Simulation summary

LDA run on rock-salt columbium carbide(001) slab, film thickness 13.4 Å finished: work function φ = 4.02 eV [experimental value: NbC (Fm-3m): work function = 4.02 eV (298 K)]
PBEsol run on MnFe(110) slab (P4/mmm), film thickness 5.1 Å (remark: doubtful) finished: work function φ = 4.95 eV
PBE run on FePd (iron palladium) (R-3m), (10-10) facet, film thickness 4.7 Å finished: work function φ = 4.58 eV
r2SCAN run on face-centered cubic zirconium(111) slab, film thickness 5.1 Å finished: work function φ = 4.19 eV [experimental value: Zr (P63/mmc): work function = 4.09 eV]
r2SCAN run on Nb2W5 (C2/m), (001) surface, 10.5 Å film finished: work function φ = 3.84 eV
PBEsol run on orthorhombic nickel monogermanide(010) slab, film thickness 5.1 Å finished: work function φ = 4.56 eV
PBE run on CoNiCu(010) slab (Imm2), film thickness 9.0 Å finished: work function φ = 4.76 eV
HSEsol run on tellurium-I(0001) slab, film thickness 7.9 Å finished: work function φ = 4.91 eV [experimental value: Te (P3121): work function = 4.8 eV (photoelectric)]
PBEsol run on CoNi₂Si₆(100) slab (I4/mmm), film thickness 5.7 Å finished: work function φ = 5.00 eV
HSE06 run on graphite (carbon) (P6₃/mmc), two-dimensional (2D) nanosheet, N = 3 layers finished: work function φ = 4.32 eV [experimental value: C (graphene, P63/mmc): work function = 4.6 eV (monolayer)]
vdW-DF-cx run on TiOBr (titanium(III) oxybromide) (Pmmn), two-dimensional (2D) nanosheet, 1-layer-thick film finished: work function φ = 4.71 eV
PBE run on PtNiGeSi(010) slab (Pmc2₁), film thickness 11.8 Å finished: work function φ = 4.49 eV
PBE+D3(BJ) run on NbWSe4 (Pmmn), sheet, 2 layers finished: work function φ = 5.39 eV
PBE run on face-centered cubic cobalt metal(110) slab, film thickness 12.4 Å finished: work function φ = 4.41 eV [experimental value: Co (fcc, Fm-3m): work function = 5 eV]
WC run on WGeSi (I4mm), (100) surface, 9.9 Å film finished: work function φ = 4.72 eV
PBE run on Nb₂CN(110) slab (P4/mmm), film thickness 4.4 Å finished: work function φ = 3.31 eV